{"formula": "LiO", "sg": "#189", "case": "neutral interstitial lithium, supercell size: 36 atoms", "xc": "r2SCAN0", "remark": "doubtful", "calculated largest E_g near the Fermi energy [eV]": 1.841, "measured": "undoped LiO (P63/mmc): optical gap = 3.0 eV (powder, 295 K, UV/Vis diffuse reflectance)"}
{"formula": "WMoO6", "sg": "#6", "case": "vanadium-on-tungsten substitution, sublattice concentration 1/4", "xc": "rVV10", "remark": "doubtful", "total magnetization of the cell [Bohr magnetons]": 0.333, "maximum spin magnetic moment on a single atom [Bohr magnetons]": 0.032}
{"formula": "Ge5SSeTe3", "sg": "Cm", "xc": "SevenNet-l3i5 (machine-learned potential)", "remark": "without LO-TO splitting", "highest-frequency Γ mode without LO–TO splitting [cm^-1]": 232}
{"formula": "2H delafossite CuGaO2 (11-20) surface", "case": "7.6 Å thick layer", "xc": "HSE06 hybrid DFT", "CBM depth below vacuum [eV]": 3.69}